NaV2O5 (Pmmn): calculated and measured properties

Volume
- expt.: 12.12 Å³/atom (diffraction)
- calculated, MACE-MPA-0 (machine-learned potential): 13.45 Å³/atom
- calculated, DFT-r2SCAN: 12.13 Å³/atom
- calculated, r2SCAN+D4: 11.9 Å³/atom
- calculated, r2SCAN+rVV10: 11.75 Å³/atom
- calculated, DFT-PBE: 13.02 Å³/atom
- calculated, r2SCAN0: 11.95 Å³/atom
- calculated, PBE+U: 13.11 Å³/atom
- calculated, PBE0: 12.53 Å³/atom
- calculated, DFT (LDA): 11.18 Å³/atom
- calculated, r2SCAN+U: 12.17 Å³/atom
- calculated, PBE+D3: 12.14 Å³/atom
- calculated, revPBE+D3: 12.04 Å³/atom
- calculated, DFT-HSE06: 12.55 Å³/atom
- calculated, DFT-PBEsol: 12.23 Å³/atom

Static dielectric constant
- expt.: 7.7 (single crystal, along c, 300 K, oscillator fit to infrared reflectivity)
- expt.: 15.8 (single crystal, along b, 300 K, oscillator fit to infrared reflectivity)
- expt.: 15 (single crystal, along b, far-infrared interference fringes at 1.2 THz)
- expt.: 7.5 (single crystal, along c, far-infrared interference fringes at 1.2 THz)
- calculated, revPBE+D3: 11.9
- calculated, r2SCAN, with PBEsol+U's ε∞: 13.2
- calculated, RPBE: 11.4
- calculated, r2SCAN+D4, with PBEsol+U's ε∞: 13.3
- calculated, r2SCAN+rVV10, with PBEsol+U's ε∞: 13.4
- calculated, DFT-PBEsol: 12.3
- calculated, revPBE: 11.4
- calculated, r2SCAN+D3, with PBEsol+U's ε∞: 13.4
- calculated, BLYP: 11.8
- calculated, DFT-PBE: 11.5
- calculated, PBE+D3: 11.9

Electronic dielectric constant
- expt.: 3.9 (single crystal, along c, 300 K, oscillator fit to infrared reflectivity)
- expt.: 4.9 (single crystal, along a, 300 K, oscillator fit to infrared reflectivity)
- expt.: 7.7 (single crystal, along b, 300 K, oscillator fit to infrared reflectivity)
- calculated, BLYP: 6.78
- calculated, RPBE: 6.3
- calculated, PBE+D3: 7.47
- calculated, r2SCAN+U shifted to the HSE06 gap: 6.12
- calculated, r2SCAN+U with independent particles and r2SCAN+U's gap, on the r2SCAN+U structure: 7.53
- calculated, r2SCAN+U with independent particles and HSE06's gap, on the r2SCAN+U structure: 6.13
- calculated, r2SCAN+U with independent particles and G0W0's gap, on the r2SCAN+U structure: 5.76
- calculated, revPBE+D3: 7.39
- calculated, DFT-PBEsol: 7.97
- calculated, revPBE: 6.36
- calculated, DFT-PBE: 6.86
- calculated, DFT-HSE06: 19.3

Band gap
- expt.: 0.9 eV (optical gap, single crystal, 300 K, ellipsometry)
- calculated, HSEsol: 1.58 eV
- calculated, PBE+D3: 0.77 eV
- calculated, B3LYP: 1.91 eV
- calculated, DFT-PBE: 0.35 eV
- calculated, r2SCAN0: 2.43 eV
- calculated, r2SCAN+rVV10: 0.89 eV
- calculated, DFT-r2SCAN: 0.54 eV
- calculated, r2SCAN+D4: 0.88 eV
- calculated, RPBE: 0.71 eV
- calculated, BLYP: 0.69 eV
- calculated, DFT-PBEsol: 0.66 eV
- calculated, DFT (LDA): 0.00 eV
- calculated, DFT-HSE06: 1.54 eV
- calculated, PBE0: 1.92 eV